Formula  Symmetry  Case  Method  Result  lab value
NaInSe2  R-3m  -3.6% biaxial strain in the (0001) plane  PBEsol  single-crystal elastic constant C33 76.00 GPa; single-crystal elastic constant C44 24.43 GPa; elastic strain energy 22.71 meV atom⁻¹; mean biaxial stress (tension positive) -4.261 GPa; Voigt-Reuss-Hill Poisson ratio ν_VRH 0.269; aggregate compressional wave velocity V_P 4.107 km s⁻¹  -
HfSiC2  P-4m2  -  LAK  single-crystal elastic constant C33 299.2 GPa; single-crystal elastic constant C44 43.96 GPa; Voigt-Reuss-Hill Poisson ratio ν_VRH 0.342; aggregate compressional wave velocity V_P 5.919 km s⁻¹; aggregate shear-wave velocity V_S 2.900 km s⁻¹; Debye temperature from elastic constants 409.6 K  -
InGaAlN3  P3m1  -2.4% biaxial strain in the (0001) plane  PBEsol  single-crystal elastic constant C33 404.7 GPa; single-crystal elastic constant C44 61.27 GPa; elastic strain energy 17.60 meV atom⁻¹; mean biaxial stress (tension positive) -9.480 GPa; Voigt-Reuss-Hill Poisson ratio ν_VRH 0.315; aggregate compressional wave velocity V_P 7.185 km s⁻¹  -
YNi2Si2  I4/mmm  -  PBEsol  single-crystal elastic constant C33 238.5 GPa; single-crystal elastic constant C44 88.42 GPa; Voigt-Reuss-Hill Poisson ratio ν_VRH 0.284; aggregate compressional wave velocity V_P 6.434 km s⁻¹; aggregate shear-wave velocity V_S 3.531 km s⁻¹; Debye temperature from elastic constants 480.0 K  -
B2NP  P-4m2  +4.5% uniaxial strain along [001]  PBEsol  single-crystal elastic constant C33 492.7 GPa; single-crystal elastic constant C44 222.8 GPa; elastic strain energy 24.39 meV atom⁻¹; uniaxial stress σ (positive in tension) 20.47 GPa; Voigt-Reuss-Hill Poisson ratio ν_VRH 0.130; aggregate compressional wave velocity V_P 12.36 km s⁻¹  -
delafossite copper indium oxide  -  at 1.5 GPa  PBEsol  single-crystal elastic constant C33 356.4 GPa; single-crystal elastic constant C44 16.58 GPa; Voigt-Reuss-Hill Poisson ratio ν_VRH 0.382; aggregate compressional wave velocity V_P 5.418 km s⁻¹; aggregate shear-wave velocity V_S 2.371 km s⁻¹; Debye temperature from elastic constants 335.7 K  -
lonsdaleite (carbon)  P63/mmc  -  PBEsol  single-crystal elastic constant C33 1338 GPa; single-crystal elastic constant C44 462.5 GPa; Voigt-Reuss-Hill Poisson ratio ν_VRH 0.076; calculated Vickers hardness (empirical relation) 80.56 GPa; aggregate compressional wave velocity V_P 18.13 km s⁻¹; aggregate shear-wave velocity V_S 12.29 km s⁻¹  C (diamond, Fd-3m): Poisson's ratio = 0.07 (indenter), Vickers hardness = 7000 kgf/mm², transverse speed of sound = 12.8 km/s; C60 (3D-polymerized fullerite): longitudinal speed of sound = 18.4 km/s (ultrahard, quenched after synthesis at 13 GPa and 1770 K, acoustic microscopy)
LiPt  P-6m2  -  PBEsol  single-crystal elastic constant C33 173.6 GPa; single-crystal elastic constant C44 27.66 GPa; Voigt-Reuss-Hill Poisson ratio ν_VRH 0.307; aggregate compressional wave velocity V_P 4.066 km s⁻¹; aggregate shear-wave velocity V_S 2.145 km s⁻¹; Debye temperature from elastic constants 300.1 K  -
Ge2C  I41/amd  -  PBEsol  single-crystal elastic constant C33 191.2 GPa; single-crystal elastic constant C44 94.62 GPa; Voigt-Reuss-Hill Poisson ratio ν_VRH 0.308; calculated Vickers hardness (empirical relation) 7.867 GPa  -
Hf3WAl2C2  P3m1  -  r2SCAN  single-crystal elastic constant C33 298.9 GPa; single-crystal elastic constant C44 130.6 GPa; Voigt-Reuss-Hill Poisson ratio ν_VRH 0.201; aggregate compressional wave velocity V_P 5.514 km s⁻¹; aggregate shear-wave velocity V_S 3.374 km s⁻¹; Debye temperature from elastic constants 444.7 K  -
WSiN2  P3m1  -  PBEsol  single-crystal elastic constant C33 544.9 GPa; single-crystal elastic constant C44 154.1 GPa; Voigt-Reuss-Hill Poisson ratio ν_VRH 0.317; aggregate compressional wave velocity V_P 6.934 km s⁻¹; aggregate shear-wave velocity V_S 3.587 km s⁻¹; Debye temperature from elastic constants 549.1 K  -
alpha-NiS  P63/mmc  -  r2SCAN  single-crystal elastic constant C33 220.4 GPa; single-crystal elastic constant C44 5.55 GPa; Voigt-Reuss-Hill Poisson ratio ν_VRH 0.446; aggregate compressional wave velocity V_P 5.413 km s⁻¹; aggregate shear-wave velocity V_S 1.686 km s⁻¹; Debye temperature from elastic constants 242.2 K  Debye temperature = 373 K (calorimetric, low-temperature heat capacity)